DFT results

Crystal & Symmetry & System & Functional & Remark & Bulk elastic modulus [GPa] & lab value \\
\hline
Be4RuGe & F-43m & - & DFT (PBEsol) & - & 171 & - \\
GdAgOTe & P4/nmm, no. 129 & - & hybrid DFT (HSE06) & - & 73 & - \\
MoCr4In & F-43m & on the lattice of MoCr4Al & PET-OMat-S (machine-learned potential) & - & 266 & - \\
ScCuOTe & R-3m & - & SevenNet-0 (machine-learned potential) & - & 82 & - \\
Ca$_{2}$NiI & P2$_{1}$/m, no. 11 & - & PET-OMat-S (machine-learned potential) & - & 26 & - \\
Sc2TeS & P4/mmm & - & PET-OMAD-S (machine-learned potential) & - & 86 & - \\
WMo$_{2}$Ru$_{2}$ & I4mm, no. 107 & - & PET-OMat-S (machine-learned potential) & - & 237 & - \\
Zr$_{6}$CAs & R$\bar{3}$, no. 148 & - & DFT (PBEsol) & - & 106 & - \\
AlB2-type VB2 & P6/mmm & - & DFT-LDA & - & 316 & bulk modulus = 322 GPa \\
Mg3Cd2ZnSe6 & P3m1 & - & MACE-MPA-0+D3(BJ) (machine-learned potential) & - & 49 & - \\
Mn3FeCo4 & I4/mmm & - & MEAM (force field) & - & 185 & - \\
V$_{3}$MoC$_{4}$ & P4/mmm, no. 123 & - & DFT (PBEsol) & - & 335 & - \\
Sc$_{2}$Co$_{9}$Ga & P4/mmm, no. 123 & - & DFT (PBEsol) & - & 181 & - \\
VFeGa & I4mm, no. 107 & - & DFT (r2SCAN) & - & 201 & - \\
Cr$_{4}$SiN$_{3}$ & P6$_{3}$/mmc, no. 194 & - & PET-OMat-S (machine-learned potential) & not the ground state & 223 & - \\
Cs2NaInBr6 & Fm-3m & - & DFT (PBEsol) & - & 18 & - \\
ScZr4TiGe4 & P4/m & - & SevenNet-l3i5 (machine-learned potential) & - & 123 & - \\
In$_{3}$Al$_{5}$P$_{6}$As$_{2}$ & R3m, no. 160 & - & PET-OMAD-S (machine-learned potential) & - & 71 & - \\
BaZrSe$_{3}$ & I4/mcm, no. 140 & - & N12 & - & 62 & - \\
Y$_{4}$AsC$_{2}$Se & P2/m, no. 10 & - & hybrid DFT (HSE06) & - & 102 & - \\
CuPt-ordered In2PAs & R3m & - & GFN1-xTB (tight binding) & - & 60 & - \\
Rh$_{3}$Ni$_{3}$Cu$_{2}$Al$_{8}$ & P4/mmm, no. 123 & - & DFT (PBEsol) & - & 175 & - \\
V5CN4 & R-3m & - & MACE-MPA-0 (machine-learned potential) & - & 288 & - \\
cubic NbN & - & same cell size and shape as HfN & MACE-MPA-0 (machine-learned potential) & - & 228 & unstrained NbN (Fm-3m): bulk modulus = 292 GPa (single crystal, from measured single-crystal elastic constants) \\
Rb5RhSeO2 & P4/mmm & - & DFT (r2SCAN) & - & 23 & - \\
K$_{2}$UO$_{4}$ & Cmmm, no. 65 & - & DFT (PBEsol) & - & 39 & - \\
ordered Cs$_{0.5}$K$_{0.5}$O & C2/c, no. 15 & - & SevenNet-l3i5 (machine-learned potential) & - & 24 & - \\
kesterite-type copper zinc silicon sulfide & - & same cell size and shape as Cu2ZnGeS4 & DFT (r2SCAN) & - & 74 & - \\
Ta$_{3}$P$_{4}$ & Immm, no. 71 & - & PET-OMat-S (machine-learned potential) & - & 173 & - \\
Y$_{2}$Pt$_{3}$PdSn$_{2}$ & P3m1, no. 156 & - & PET-OMAD-S (machine-learned potential) & - & 130 & - \\
SrCoSb & P6$_{3}$/mmc, no. 194 & - & DFT (PBEsol) & - & 64 & - \\
V$_{3}$CuN & Pm$\bar{3}$m, no. 221 & same cell size and shape as Co$_{3}$CuN & DFT (r2SCAN) & - & 374 & - \\